Simulation summary

Formula & Space group & Functional & Remark & net spin moment [μB per atom] & measured \\
\hline
RuIr2O7 & P-1 & r2SCAN+rVV10 & - & 0.00 & - \\
Ag2TaNbTe5 & P3m1 & r2SCAN+rVV10 & - & 0.00 & - \\
Ca3SnO4 & R-3m & r²SCAN & - & 0.00 & - \\
ordered MnSn0.5Ge0.5 & P-6m2 & r²SCAN & - & 1.60 & - \\
GeTa2Te6 & R-3m & r2SCAN+rVV10 & - & 0.00 & - \\
Ti2GeO2 & C2/m & r²SCAN & the magnetic order is undecided & 0.05 & - \\
Ni3PtO5 & Pm & r2SCAN+U & - & 0.00 & - \\
Li7CrN4 & P-43m & r²SCAN & - & 0.08 & - \\
La2YRhO6 & R-3 & r²SCAN & - & 0.00 & - \\
Hf3O4 & P2_1/m & r²SCAN & - & 0.00 & - \\
MnGe & P2_13 & r²SCAN & - & 0.00 & saturation moment per atom 1 μB (cubic B20 (FeSi type), ceramic, high-field magnetisation) \\
La2Cu3O6 & Cmm2 & r2SCAN+U+rVV10 & - & 0.00 & - \\
Ge2Te & Ama2 & r2SCAN+rVV10 & - & 0.00 & - \\
Mg5Se3 & Cmcm & r2SCAN+rVV10 & - & 0.00 & - \\
BaFeNiP2 & I-4m2 & r²SCAN & - & 0.00 & - \\
delafossite CuGaO2 & - & r2SCAN+rVV10 & - & 0.00 & - \\
CoSnO4 & P2/m & r2SCAN+U+rVV10 & - & 0.00 & - \\
Ba2NiThO6 & Fm-3m & r²SCAN & - & 0.00 & - \\
Sr2RuNbO6 & P2_1/c & r²SCAN & - & 0.10 & - \\
Zn2AlP5 & I-4 & LAK & - & 0.00 & - \\
MgAl2S4 & Pna2_1 & r²SCAN & - & 0.00 & - \\
Co2TiS4 & P-3m1 & r²SCAN & - & 0.00 & - \\
ZnSiO2 & R-3m & r²SCAN & - & 0.00 & - \\
Be4BP & I41/amd & r²SCAN & - & 0.00 & - \\
MgPtP2 & P-3m1 & r2SCAN+rVV10 & - & 0.00 & - \\
Ca2TeBr2 & P-3m1 & r2SCAN+rVV10 & - & 0.00 & - \\
AgAu2AsS4 & I-42m & r²SCAN & - & 0.00 & - \\
Zr4TaB2 & P6_3/mmc & r²SCAN & - & 0.00 & - \\
La2NbO5 & Cm & r²SCAN & - & 0.00 & - \\
Ru3Ir & P6_3/mmc & r²SCAN & - & 0.00 & - \\
CaCoCrVSe6 & P1 & r²SCAN & the magnetic order is undecided & 0.42 & - \\
YCoGe2 & Cmcm & r²SCAN & - & 0.00 & - \\